Within r²SCAN, HInS2 [R3m] is found to have an electron band mass of 0.25 m₀.

Within vdW-DF2, BaAgP [I41md] is found to have an average volume per atom of 28.9 A^3/atom. As measured, BaAgP (P63/mmc) has a volume of 25.76 Å³/atom (diffraction).

Within r²SCAN, Cd5Cu [P4/mmm] (keeping the Au5Cu lattice) is found to have a nearest-neighbor distance averaged over all atoms of 2.768 Å and a mean distance d_avg of the 12 nearest atoms from the Cd site of 2.889 Å.

Within PBEsol, Li2AgF3 [Immm] is found to have a ΔE_f of -2.17 eV atom⁻¹.